orthorhombic rubidium tungstate (Cmcm, orthorhombic)
functional: PBE
volume: 23.0 A^3/atom
experiment: Rb2WO4 (C2/m): volume = 20.38 Å³/atom (diffraction)

rhombohedral Cs3Rb3Au2Te2 (R3, rhombohedral)
functional: PBE
density: 3.61 g/cm^3
E_hull (compound itself excluded from the hull): 64 meV per atom
cohesive energy per atom: 2.21 eV/atom

triclinic NaLi4NbO5 (P-1, triclinic)
functional: r2SCAN
formation enthalpy: -2.40 eV/atom

LaMnAsO6 (P312)
functional: HSE06
calculated bandgap: 4.41 eV

tetragonal spinel CoV2O4, element: V
functional: PBEsol+U+V
mean Hubbard parameter U from linear-response calculations: 5.85 eV
average intersite interaction V with the ligands from linear-response theory: 0.98 eV
d-projected weight at the valence-band maximum (VBM) within PBEsol+U+V: 54 %

monoclinic Si2O3S (C2, monoclinic)
functional: rev-vdW-DF2
volume: 16.3 A^3/atom

hexagonal KAlGeO4 (P63, hexagonal)
functional: r2SCAN
density: 3.14 g/cm^3
cohesive energy per atom: 5.28 eV/atom

cubic Cs2HgTe (Fm-3m, cubic)
functional: r2SCAN
density: 5.42 g/cm^3
E_hull (compound itself excluded from the hull): 5 meV per atom
cohesive energy per atom: 1.95 eV/atom

TaReCoGe (F-43m), no spin
functional: r2SCAN
density: 14.58 g/cm^3
cohesive energy per atom: 6.01 eV/atom
DOS at E_F: 0.90 per eV per atom

orthorhombic Cr3MoO8 (Cmmm, orthorhombic)
functional: r²SCAN+U
remark: the magnetic order is undecided
magnetic moment per atom: 0.67 μB per atom

triclinic P2TeO7 (P1, triclinic)
functional: HSE06
calculated bandgap: 4.98 eV

triclinic Ca(OH)Cl·5H2O (P1, triclinic)
functional: r²SCAN+D3
volume: 10.0 A^3/atom

hexagonal V2PtN (P63/mmc, hexagonal)
functional: r2SCAN
volume: 11.6 A^3/atom

triclinic MgCrO3 (P-1, triclinic), double counting: following, kelvin: 600
functional: PBEsol+DMFT at 600 K
magnetic-ion contribution to the states at the poorer edge of that gap: 0.0 %

PaVF6 (Fm-3m)
functional: r²SCAN+U
maximum atomic magnetic moment μ_max: 2.26 μ_B
J_s: 0.30 T
energy advantage of parallel spin alignment over the best alternative arrangement: 1 meV per magnetic atom

tetragonal Na2Tl3Te3 (I-42m, tetragonal)
functional: r2SCAN
density: 6.81 g/cm^3
E_hull (compound itself excluded from the hull): 64 meV per atom
cohesive energy per atom: 2.47 eV/atom
DOS at E_F: 0.25 per eV per atom

tetragonal Ba3FeO5 (I4/mcm, tetragonal)
functional: r2SCAN
volume: 17.2 A^3/atom

orthorhombic ReIr (Pmma, orthorhombic)
functional: r2SCAN
formation enthalpy: -0.32 eV/atom

tetragonal ScSeF (I4/m, tetragonal)
functional: r2SCAN
density: 4.16 g/cm^3
cohesive energy per atom: 5.32 eV/atom

cubic thallium tetrathiophosphate (I-43m, cubic)
functional: HSE06
calculated bandgap: 2.41 eV
experiment: Tl3PS4 (Pnma): band gap = 2.2 eV (from P K emission and absorption edges, error 0.3 eV, X-ray emission and absorption)

rhombohedral La2Pd7Au3 (R3m, rhombohedral)
functional: r²SCAN+rVV10
density: 12.23 g/cm^3
E_hull (compound itself excluded from the hull): -12 meV per atom
cohesive energy per atom: 4.89 eV/atom
DOS at E_F: 0.51 per eV per atom

CeCrOsO6 (P-31c)
functional: r²SCAN with spin-orbit coupling, self-consistent
K (self-consistent r2SCAN+SOC): 4.66 MJ/m³
MCA energy per magnetic atom calculated self-consistently with r²SCAN: 1.612 meV

orthorhombic Cs2NaTaS4 (Cmc21, orthorhombic)
functional: HSE06
calculated bandgap: 3.73 eV

CuFeGeO4 (Imma)
functional: r²SCAN+rVV10
remark: the magnetic order is undecided
magnetic moment per atom: 0.71 μB per atom

orthorhombic SrCeN2 (Pmm2, orthorhombic)
functional: HSE06
calculated lowest direct bandgap: 0.65 eV

monoclinic Tm3NbO7 (Cm, monoclinic)
functional: PBE
density: 8.23 g/cm^3
E_hull (compound itself excluded from the hull): 38 meV per atom

cubic NeK3Sb (Pm-3m, cubic)
functional: r2SCAN
volume: 33.7 A^3/atom

cinnabar-type mercury selenide
functional: optB86b-vdW
magnetic moment per atom: 0.00 μB per atom

hexagonal KNaO (P63/mmc, hexagonal)
functional: r2SCAN
magnetic moment per atom: 0.00 μB per atom

cubic zinc chloride (Fd-3m, cubic)
functional: r2SCAN
formation enthalpy: -1.34 eV/atom
experiment: ZnCl2 (phase not stated): formation enthalpy = -415.89 kJ/mol, or -1.4368 eV/atom (298 K)

AuSbTe (C2/m)
functional: r²SCAN+rVV10
magnetic moment per atom: 0.00 μB per atom

MgMn2Cr2O8 (Imm2)
functional: r²SCAN+U
formation enthalpy: -2.23 eV/atom